Simulation summary

- GaAlBi2 (Pmm2), +3% biaxial strain in the (001) plane: BEEF-vdW (remark: doubtful) strain energy 9.358 meV atom⁻¹
- Sn2IrRhBa (I-4m2), (100) in-plane biaxial strain of +2.4%: GGA-PBEsol V/N 24.0 A^3/atom
- CoPd2K2S4 (Fmmm), ferromagnetic (001) planes stacked antiferromagnetically: GGA-PBEsol maximum site-projected spin moment 0.918 Bohr magnetons, energy difference ΔE relative to the calculation started from ferromagnetic (FM) order -2.35 meV per Co atom
- Cs3Ag3As2 (R-3m): HSE calculated smallest direct gap 2.117 eV
- WIn3Sc3O12 (R3): GGA-PBEsol hole conductivity effective mass (directional harmonic mean) 1.839 m_0
- BiInNa (P1): PET-OMAD-S (machine-learned potential) bulk modulus K 20 GPa
- ZnIn2GeO6 (P-3m1): rev-vdW-DF2 (remark: doubtful) c lattice constant 14.12 Å
- SiSn (P3m1): r²SCAN θ_D^el 334.6 K
- CdS (P3m1): GGA-PBEsol V/N 24.8 A^3/atom; vs measured: CdS (F-43m): volume 24.81 Å³/atom (diffraction)
- NbAu6Zn (P4/mmm): r²SCAN electronic DOS in a window of about ±0.2 eV centered on the Fermi energy 0.430 states/eV per atom
- C6H14N4O4S2 (P-1), at 0.5 GPa: evGW0@r2SCAN calculated electronic band gap 6.07 eV
- Al7MgCaSr (P-4m2), at 8 GPa: GGA-PBEsol V/N 19.5 A^3/atom
- SnCoIrSc (F-43m): HSE electronic DOS in a window of about ±0.2 eV centered on the Fermi energy 0.277 states/eV per atom, DOS spin polarization near E_F 49.58 %, maximum site-projected spin moment 1.653 Bohr magnetons
- Ga2Al4NiY (R-3m): r²SCAN V/N 18.6 A^3/atom
- C4H5BrClN3 (P-1), at 1.5 GPa: HSE06+D3(BJ) (remark: doubtful) CBM effective mass 3.42 m_0
- delafossite InAgO2, strained +3.6% in shear between [11-20] and [0001]: HSE calculated smallest direct gap 2.518 eV; vs measured: unstrained InAgO2 (3-layer polytype, R-3m): smallest direct gap 3.0 eV (powder, diffuse reflectance)
- AlSc3N4 (C2/m): mBJ calculated electronic band gap 1.30 eV
- GeSe2 (I-42d), (110) in-plane biaxial strain of -1%: r²SCAN V/N 27.9 A^3/atom
- Sr2BiNbO6 (C2/m): MACE-MPA-0 (machine-learned potential) lowest zone-center optical phonon frequency (negative if imaginary) -51.13 1/cm
- Al2GeSe (I-42d), (001) in-plane biaxial strain of -0.8%: GGA-PBEsol CBM effective mass 0.32 m_0
- Sr3NiPtO6 (R-3c): GGA-PBEsol maximum site-projected spin moment 1.488 Bohr magnetons
- Mo3Hf4 (R-3m): GGA-PBEsol (remark: without LO-TO splitting) top zone-centre optical mode 180 1/cm
- Pt2PSb2Cl (P21): GGA-PBEsol V/N 20.1 A^3/atom
- Ta6O (C2/m): r²SCAN V/N 16.4 A^3/atom
- CuMnO2 (P-1), -2% biaxial strain in the (001) plane: r²SCAN largest Mn–ligand distance in the first coordination shell 1.925 Å, perpendicular strain ε_⊥ along the (001) normal 1.058 %
- Al2W3Mo2Ta (C2): GGA-PBEsol V/N 15.4 A^3/atom
- C3H6MoN2O6 (P21/m): HSE calculated electronic band gap 4.11 eV
- AlCuAgMn (F-43m): MACE-MPA-0 (machine-learned potential) V/N 14.9 A^3/atom
- TaW7 (I4/mmm): PET-MAD-S 1.6 (machine-learned potential) polycrystalline shear modulus in the Voigt-Reuss-Hill approximation 118.2 GPa, Young's modulus E in the Hill approximation 301.0 GPa, elastic stiffness c11 378.3 GPa, elastic stiffness c12 142.9 GPa, elastic stiffness c13 142.8 GPa, elastic stiffness c33 376.0 GPa
- SrPtBr6 (R-3), on the lattice of SrNiBr6: HSE calculated smallest direct gap 2.543 eV, polycrystalline shear modulus in the Voigt-Reuss-Hill approximation 10.73 GPa, Young's modulus E in the Hill approximation 28.64 GPa, elastic stiffness c11 43.48 GPa, elastic stiffness c12 19.08 GPa, elastic stiffness c13 21.71 GPa
- Ca6SO2I6 (P-31m): HSE06+D3(BJ) CBM effective mass 0.65 m_0
- ZnCo2Sc3 (P4/mmm): GGA-PBEsol heat of formation -0.37 eV atom⁻¹